First-principles data

Task: estimate the r²SCAN result for ScHfRuCo [F-43m].
Answer: atomic volume 16 Å3/atom

Q: What does r²SCAN give for CdGa [P-6m2]?
A: The atomic volume is 21 Å3/atom.

Q: What does DFT-LDA give for SrCa2SiCl2 [Immm]?
A: The atomic volume is 25 Å3/atom.

Task: estimate the SevenNet-0 (machine-learned potential) result for Ni2AuPb [P4/mmm].
Answer: atomic volume 16 Å3/atom

Task: estimate the r2SCAN+rVV10 result for TlCuS [P4/nmm, #129].
Answer: atomic volume 20 Å3/atom

Q: What does GGA-PBEsol give for In5Ga2As7 [I-4m2]?
A: The atomic volume is 27 Å3/atom.

Task: estimate the PET-OMAD-S (machine-learned potential) result for MgBeO₂ [Pmc2₁, #26].
Answer: atomic volume 9 Å3/atom

Q: What does DFT-LDA give for SrPdP [I4₁md, #109]?
A: The atomic volume is 21 Å3/atom.

Q: What does r²SCAN give for HfGe₃O₈ [C2/m, #12]?
A: The atomic volume is 10 Å3/atom.

Task: estimate the GGA-PBEsol result for zirconium(IV) molybdate [C2/c, #15].
Answer: atomic volume 13 Å3/atom
Measurements on ZrMo2O8 (C2/c) find a volume of 13.00 Å³/atom (diffraction).

Q: What does r²SCAN give for HfTiBS [P3̄m1, #164]?
A: The atomic volume is 15 Å3/atom.

Task: estimate the DFT-LDA result for bismuth oxyselenide [I4/mmm, #139] (ε_biax = +3% in the (100) plane).
Answer: atomic volume 19 Å3/atom
When unstrained Bi2O2Se (I4/mmm) is measured, the volume is 18.49 Å³/atom (diffraction).

Task: estimate the PET-OMAD-S (machine-learned potential) result for Ge₃Si [P4̄m2, #115].
Answer: atomic volume 22 Å3/atom

Task: estimate the MS0 result for SrCaTe2 [P4/mmm].
Answer: atomic volume 36 Å3/atom

Q: What does r²SCAN give for Hf₂Pt₂ZnHg [C2/m, #12] (ε_biax = +0.8% in the (001) plane)?
A: The atomic volume is 18 Å3/atom.

Task: estimate the MACE-MPA-0 (machine-learned potential) result for SmBi₂O₄Br [P4/mmm, #123].
Answer: atomic volume 18 Å3/atom
Measurements on it find a volume of 17.56 Å³/atom (diffraction).

Q: What does r2SCAN+D3(BJ) give for Ti₂Pt₂S₆TeSe [Cm, #8]?
A: The atomic volume is 20 Å3/atom.

Q: What does GGA-PBEsol give for ZnAlBTe₄ [I4̄, #82]?
A: The atomic volume is 27 Å3/atom.

Task: estimate the SevenNet-0 (machine-learned potential) result for Ti₂AgAl₈ [P4/mmm, #123].
Answer: atomic volume 17 Å3/atom

Task: estimate the PET-OMAD-S (machine-learned potential) result for AuCuIn2Te4 [I-4].
Answer: atomic volume 31 Å3/atom

Task: estimate the vdW-DF result for CsRb₃Te₂ [P4̄m2, #115].
Answer: atomic volume 56 Å3/atom

Q: What does DFT-LDA give for K₂MgGeO₄ [I4̄, #82]?
A: The atomic volume is 15 Å3/atom.

Q: What does r²SCAN give for Ti₂MoGa [P4/mmm, #123]?
A: The atomic volume is 16 Å3/atom.

Q: What does GGA-PBEsol give for IrIn₂ [P4/mmm, #123]?
A: The atomic volume is 20 Å3/atom.

Task: estimate the rVV10 result for ScPt2Ga4 [R-3m].
Answer: atomic volume 18 Å3/atom

Q: What does r²SCAN give for Ca₂Zn₂Sb₂O [P6₃/mmc, #194]?
A: The atomic volume is 22 Å3/atom.

Task: estimate the GGA-PBEsol result for silver bismuth ditelluride [R3̄m, #166].
Answer: atomic volume 28 Å3/atom
Measurements on AgBiTe2 (P-3m1) find a volume of 29.89 Å³/atom (diffraction).

Task: estimate the r²SCAN result for Mo₂Cr₃Fe [R3̄m, #166].
Answer: atomic volume 13 Å3/atom

Q: What does MACE-MPA-0 (machine-learned potential) give for BeCuAgGeSe₄ [I4̄, #82]?
A: The atomic volume is 22 Å3/atom.

Task: estimate the MS-B86bl result for ZnAlSiN₃ [P2₁, #4].
Answer: atomic volume 11 Å3/atom

Task: estimate the HSE result for Sc₂GeTe [P6₃/mmc, #194] (+1.2% uniaxial deformation along [112̄0]).
Answer: atomic volume 23 Å3/atom

Task: estimate the GGA-PBEsol result for Rb₂TlI₃ [Immm, #71] (ε_biax = -0.75% in the (001) plane).
Answer: atomic volume 45 Å3/atom